First-principles data

formula	space group	case	theory	remark	computed band gap [eV]	expt.
PdNiGeSi	P21/m	(001) surface, 12.0 Å film	r2SCAN+rVV10	-	0.0	-
MoAl2	#65	(010) face, slab thickness = 18.2 Å	PW91	-	0.0	bulk MoAl2 (phase not stated): band gap = 0 eV (metallic, no gap)
rhombohedral Bi2Se3	-	sheet, 3L	PBE0@PBE	-	1.2	Bi2Se3 (tetradymite-type, 6 quintuple layers, R-3m): optical gap = 0.5 eV (few layers, film, 6 layers, optical absorption)
Mo3Sn	-	(0001) film, approx. thickness 9 Å, Ga instead of the outermost Sn	PBEsol	-	0.0	-
zinc-blende AlAs	#216	-	HSE06	-	2.2	band gap = 2.2 eV (298 K)
2H-CuGaO2	-	(11-20) face, slab thickness = 6.0 Å	PBE	-	0.7	bulk CuGaO2 (delafossite): optical gap = 3.6 eV (direct absorption edge)
Zn	-	(0001) film, approx. thickness 7 Å, Ag instead of the outermost Zn	RPBE	-	0.0	-
SrPtIn2	#63	(001) face, slab thickness = 4.0 Å	PBE	-	0.0	-
MgGeN2	P3m1	-	HSE06+D3(BJ)	-	1.4	MgGeN2 (Pna21): band gap = 4.28 eV (film, optical transmittance)
RhSn	#198	(001) face, slab thickness = 10.2 Å	PW91	-	0.0	-
PbGe	#216	(110) face, slab thickness = 11.4 Å	PBEsol+D3	-	0.0	-
HfO2	P-3m1	-	PBE+D3(BJ)	-	4.6	HfO2 (phase not stated): band gap = 5.8 eV (approximate)
GeSb2Se2Te2	#160	sheet, 1 monolayer	PBEsol	doubtful: the gap is so narrow that the bands may be crossed or inverted	0.1	-
PdNiGe2	#11	(010) face, slab thickness = 3.5 Å	PBE	-	0.0	-
orthorhombic PtSi	Pnma	(001) surface, 5.9 Å film	LDA	-	0.0	bulk PtSi (B31, Pnma): band gap = 0 eV (a metal, no gap)
TaAsP	#12	(100) face, slab thickness = 15.9 Å	LDA	-	0.0	-
pyrochlore Ca2Ta2O7	-	-	SCAN	-	2.6	-
Sc2In2AlN5	#44	(010) face, slab thickness = 4.6 Å	AM05	-	1.3	-
Y2Ni2BiSb	R3m	(11-20) surface, 8.9 Å film	PBEsol	doubtful: the gap is so narrow that the bands may be crossed or inverted	0.1	-
GeBiSbTe4	#160	sheet, 1 monolayer	optB88-vdW	-	0.4	bulk GeBiSbTe4 (trigonal, R-3m): band gap = 0.2 eV
CsI	-	(110) film, around 11 Å in thickness	HSEsol	-	4.4	-
SrCaSi	#62	(010) face, slab thickness = 7.3 Å	PBE	doubtful: the gap is so narrow that the bands may be crossed or inverted	0.1	-
Cs3KAg2Bi2	#6	-	HSE06	-	1.2	-
GaInAsSb	#156	(11-20) face, slab thickness = 4.3 Å	PBEsol	-	1.5	-